With PBEsol, we obtain for NiCO3 (R-3c) (remark: not the ground state) a hole mass (harmonic mean over directions) of 1.942 m_e and a largest spin moment on one atom of 1.590 μB. In the lab, NiCO3 (R-3c) shows an ordered moment of 1.9 μB (for Ni, at 4.5 K, by neutron diffraction, on a powder).
With BEEF-vdW, we obtain for LaGaO3 (Pm-3m) a volume of 12 Å³ per atom. Measurements on LaGaO3 (Pnma) find a volume of 11.74 Å³/atom (diffraction).
Calculations on Cs3MoO3H3 (R3) with AM05 yield a mean electron effective mass of 1.08 electron masses.
Calculations on BaYCu2Si2 (barium yttrium copper silicide) (P-3m1) with r2SCAN yield a formation energy of -0.5 eV per atom.
Calculations on Ta4W5 intermetallic (I4/mmm) with PBEsol yield a lowest optical phonon at the zone centre (negative if imaginary) of 110.7 cm⁻¹.
Calculations on YCo2B2 (I4/mmm) with r2SCAN-L (remark: doubtful: it includes the strain energy of another functional's geometry) yield a formation energy of -0.6 eV per atom.
With HSE06+D3, we obtain for 2H-gallium(II) sulfide (external pressure of 2 GPa) a lattice constant a of 3.554 Å, a lattice constant c of 15.10 Å, a density of 4.093 g/cm³, a mean distance to the nearest neighbour of 2.313 Å, a shortest distance from S to its first shell of neighbours of 2.313 Å and a longest distance from S to its first shell of neighbours of 2.313 Å. When GaS (hP8, P63/mmc) at ambient pressure is measured, a = 3.585, c = 15.5 Å. When GaS (hexagonal (lamellar), P63/mmc) at ambient pressure is measured, the density is 3.86 g/cm³.
Calculations on arsenic pentachloride (C2/m) (external pressure of 0.5 GPa) with r2SCANh yield a calculated smallest direct gap of 2.243 eV.
Calculations on β-Li3TaO4 (C2/c) with MACE-MPA-0 (machine-learned potential) yield a volume of 10 Å³ per atom. When Li3TaO4 (C2/c) is measured, the volume is 9.43 Å³/atom (293 K, diffraction).
Calculations on Pd6NiAg intermetallic (P4/mmm) (uniaxial ε_[001] = +1%, ε_⊥ = 0) with PBEsol (remark: doubtful: differences from other cells or methods may come from unequal k-meshes, smearings or other settings) yield a magnetocrystalline anisotropy (positive for an easy axis) of -0.020 meV/atom and a magnetocrystalline anisotropy per volume (positive for an easy axis) of -0.218 MJ/m³.
Calculations on niobium diselenide (C2/m) with r2SCAN+D3(BJ) (remark: doubtful: the cell's symmetry or starting geometry may have kept it from a lower structure) yield a volume of 22 Å³ per atom. Experiment gives NbSe2 (P-6m2) a volume of 21.56 Å³/atom (diffraction).
With HSE06, we obtain for La3In4Ge2 (lanthanum indium germanide) (C2/m) ((001) in-plane biaxial strain of +3%) a calculated band gap of 0.0 eV.
With HSE06, we obtain for Nb2CrMn (Fm-3m) a lowest optical phonon at the zone centre (negative if imaginary) of 239.3 cm⁻¹.
Calculations on ruthenium ((0001) in-plane biaxial strain of -0.8%) with r2SCAN yield a density of states within about 0.2 eV of the Fermi level of 0.751 states/eV per atom, a mean Fermi velocity of 7.288 10⁵ m/s, an energy relative to the unstrained cell of 3.863 meV/atom and a mean in-plane stress, positive in tension of -5.760 GPa.
Calculations on Zr5N4 (zirconium nitride) (R-3m) with v2-sregTM yield a density of states within about 0.2 eV of the Fermi level of 0.498 states/eV per atom.
Calculations on ZnAl2Se4 (R-3m) with r2SCAN+D3(BJ) yield a calculated smallest direct gap of 1.685 eV. Experimentally, ZnAl2Se4 (I-4) has a band gap of 3.68 eV (single crystal, 10 K, direct, from A exciton series limit, E||c, excitonic reflection spectra).